Calculated properties

[DFT-PBEsol] Al2PAs (R3m), -1.5% biaxial strain in the (0001) plane (remark: without LO-TO splitting): highest zone-center phonon frequency = 426 cm⁻¹
[DFT (LDA)] wurtzite AlAs (P6_3mc), +0.75% uniaxial deformation along [1-100] (remark: without LO-TO splitting): highest zone-center phonon frequency = 362 cm⁻¹ [experiment: unstrained AlAs (zinc blende, F-43m): highest zone-centre phonon 363 cm⁻¹ (Raman)]
[DFT (LDA)] AuSn2 (Fm-3m) (remark: without LO-TO splitting): highest zone-center phonon frequency = 108 cm⁻¹
[CHGNet 0.3.0 (machine-learned potential)] WMoO6 (P4cc), -0.5% biaxial strain in the (100) plane (remark: without LO-TO splitting): highest zone-center phonon frequency = 994 cm⁻¹
[DFT-PBEsol] Ti2N2O (Cmc2_1), constrained to the Ge2N2O lattice (remark: without LO-TO splitting): highest zone-center phonon frequency = 857 cm⁻¹
[optB88-vdW] SnHfS4 (P2/m), biaxially strained by +3% in the (100) plane (remark: without LO-TO splitting): highest zone-center phonon frequency = 303 cm⁻¹
[PET-OMat-S (machine-learned potential)] Ga2NiTa (I4/mmm) (remark: doubtful: it relaxed to a cell whose proportions differ from the given one's by over 8%; without LO-TO splitting): highest zone-center phonon frequency = 211 cm⁻¹
[PET-OMAD-S (machine-learned potential)] Hf3Bi2S3 (P-62m) (remark: without LO-TO splitting): highest zone-center phonon frequency = 375 cm⁻¹